Computed values

r²SCAN+rVV10 gives tetragonal Y5SiTe4 (I4/m) a net magnetic moment μ of 0.0 μB/atom.

DFT-r2SCAN predicts that scheelite-type LuVO4 has a r2SCAN-calculated ε_inf of 4.84.

DFT-r2SCAN predicts that the cubic Hf-Re compound HfRe(310) surface (Pm-3m) has an E_surf of 2.9 J/m^2.

r²SCAN+rVV10 gives tetragonal InAsS4 (I-4) an atomic volume of 25 Å3/atom.

r²SCAN+rVV10 predicts that the tetragonal GaGe2Sb(112) surface (I-42d) has an E_surf of 0.8 J/m^2.

Boltzmann equation in r²SCAN+rVV10 predicts that monoclinic CaGeSe2 (Pm) has a wave-like tunneling fraction of the lattice thermal conductivity at 300 K from the Boltzmann transport equation with r2SCAN of 2.71 %, a r2SCAN Boltzmann-transport lattice thermal conductivity anisotropy (highest/lowest direction) at 300 K of 1.47, a minimum over directions of the lattice thermal conductivity κl at 300 K from r2SCAN Boltzmann transport of 3.83 W/(m·K), a mean phonon Γ/ω at 300 K (r2SCAN BTE) of 1.94 % and a r2SCAN BTE lattice thermal conductivity at 300 K, averaged over x, y and z of 4.44 W/(m·K).

r²SCAN+U predicts that monoclinic barium molybdenum oxide (BaMo3O10) (P2_1/c) has an elastic shear modulus of 31 GPa and a modulus of elasticity in tension of 78 GPa.

Eliashberg theory (on r²SCAN's linear response, with PBEsol's spin-orbit correction) gives rhombohedral Sc2SbS (R-3m) (spin-orbit: if heavy) a Tc (iso. Eliashberg, r2SCAN, incl. any SOC correction) of 0.8 K, an anisotropic Migdal–Eliashberg critical temperature Tc (r²SCAN, SOC-corrected where applicable) of 0.9 K, an electron-phonon coupling constant λ of 0.45, an Allen–Dynes logarithmic average frequency of 19.4 meV, a Sommerfeld coefficient γ (r2SCAN, SOC-corrected where applicable) of 6.51 mJ/(mol K²) and a London magnetic penetration depth of the defect-free crystal (r2SCAN plus any SOC correction) of 62 nm.

DFT-r2SCAN predicts that orthorhombic Hf5Ge2Sb2 (Cmce) has a density ρ of 11.46 g/cc, an energy relative to competing phases of 11 meV atom⁻¹, an atomization energy per atom of 5.65 eV/atom and a density of states at the Fermi energy of 0.37 per eV per atom.

DD-r²SCANH with spin-orbit coupling predicts that BiTaO4 (Pnna) has a calculated bandgap of 4.7 eV. Experimentally, BiTaO4 (P-1) has a band gap of 2.77 eV (powder, UV-visible diffuse reflectance).

DFT-r2SCAN predicts that DyRu2B (Pnma) has a density ρ of 10.50 g/cc, an energy relative to competing phases of 12 meV atom⁻¹ and a density of states at the Fermi energy of 0.33 per eV per atom.

DFT-HSE06 predicts that tetragonal Ag2HgGeTe4 (I-4) has a calculated bandgap of 0.6 eV.

DFT-r2SCAN gives tetragonal Mn-Fe-Al compound Mn4FeAl5 (P4/mmm) an elastic shear modulus of 73 GPa and a modulus of elasticity in tension of 178 GPa.

r²SCAN+rVV10 predicts that hexagonal Rb3SeS2 (P-62m) has a density ρ of 3.13 g/cc, an energy relative to competing phases of 11 meV atom⁻¹ and an atomization energy per atom of 2.99 eV/atom.

r²SCAN+rVV10 gives monoclinic cesium mercury bromide (CsHg2Br5) (P2_1/m) a formation energy of -0.9 eV/atom.

DFT-r2SCAN gives La3Se4 (I-43d) a root-mean-square band velocity at EF of 1.96 10⁵ m/s, an intraband plasma frequency for a-axis polarisation of 2.00 eV, an ωp (E ∥ b) of 2.00 eV and a c-axis plasma frequency of 2.00 eV.